1. rhombohedral Na₂LaO₆I [R-3, rhombohedral], O-site N, 1 in 18: HSE06 calculated largest E_g near the Fermi energy 2.497 eV, calculated E_LUMO − E_HOMO 2.497 eV, net spin magnetization integrated over the cell 1 μ_B, highest spin magnetic moment among all atomic sites 0.701 μ_B
2. SrFeCr2O8 [P-3], F substituting for O (1-fold site), 1 in 24: r²SCAN+rVV10 mean density of states in a window of roughly ±0.4 eV centred on E_F 0.226 states/eV per atom, spin polarization P close to the Fermi level -55.27 %, net spin magnetization integrated over the cell 15 μ_B, highest spin magnetic moment among all atomic sites 3.776 μ_B
3. rhombohedral ordered Mg₀.₈₇₅Zn₀.₁₂₅O [R-3m, rhombohedral], Mg-site In (site 2 of 4), 4.76% In: PBEsol calculated E_LUMO − E_HOMO 0.000 eV
4. rhombohedral Y₈ZnTe₄Se₃ [R-3m, rhombohedral]: HISS mean density of states in a window of roughly ±0.4 eV centred on E_F 0.343 states/eV per atom
5. rhombohedral strontium ruthenium copper oxide Sr₂RuCuO₆ [R3, rhombohedral]: PBEsol crystallographic density D_x 6.069 g cm⁻³, mean nearest-neighbour distance 2.037 Å, cell length a 5.565 Å, c-axis lattice parameter 13.34 Å, average distance from Sr to its 6 nearest neighbors 2.570 Å
6. orthorhombic ordered NbMo₂.₅W₀.₅ [Immm, orthorhombic]: HSE06 calculated VBM–CBM gap 0.00 eV
7. Ni2SiO4 [Fd-3m]: RS-DDH calculated largest E_g near the Fermi energy 4.213 eV, calculated E_LUMO − E_HOMO 4.213 eV, highest spin magnetic moment among all atomic sites 1.692 μ_B [measured: Ni2SiO4 (Pnma): ordered moment 2.08 μB (for Ni, 2 K, neutron powder diffraction)]
8. ScZr3Rh12 [P4/mmm], neutral Rh vacancy (site 1 of 5), 32-atom cell, from the pure elements: r²SCAN+D3(BJ) formation energy E_f 2.36 eV
9. Y4SiSeS2 [P2/m], neutral S vacancy (site 2 of 2), 32-atom cell, from the pure elements: r²SCAN+SOC (remark: doubtful: it includes the strain energy of another functional's geometry) formation energy E_f 4.76 eV
10. orthorhombic intermetallic La₂NiSn₄ [Amm2, orthorhombic], (010) surface plane, 4.5 Å film: HSE06 mean density of states in a window of roughly ±0.2 eV centred on E_F 0.491 states/eV per atom
11. rhombohedral titanium vanadium oxide TiVO₃ [R-3, rhombohedral], Ti-site Sn, 1 in 8: r²SCAN+rVV10 calculated largest E_g near the Fermi energy 0.556 eV, calculated E_LUMO − E_HOMO 0.556 eV
12. orthorhombic LaScPtNiZn₄ [Amm2, orthorhombic]: r2SCAN mean density of states in a window of roughly ±0.4 eV centred on E_F 0.485 states/eV per atom, energy relative to the composition-weighted average of La₂PtNiZn₄ and Sc₂PtNiZn₄ in their Amm2 forms 46.30 meV atom⁻¹
13. hexagonal YH₃O₃ [P6₃/m, hexagonal], (10-10) surface plane, 10.8 Å film: HSE06 separation of the film's two opposite outermost atomic planes 10.98 Å, minimum distance between any two atoms 0.959 Å
14. orthorhombic Hf₂Ta₂C₃N [Pmmm, orthorhombic], neutral C self-interstitial, 32-atom cell: r2SCAN mean density of states in a window of roughly ±0.4 eV centred on E_F 0.211 states/eV per atom
15. monoclinic ZrSnGe₂Si₄O₁₆ [Cm, monoclinic]: r2SCAN heat of formation -2.50 eV atom⁻¹
16. RbKC2 [Pnma], (010) surface, 14.3 Å film: rev-vdW-DF2 (remark: doubtful: it includes the strain energy of another functional's geometry) surface formation energy 0.33 J m⁻²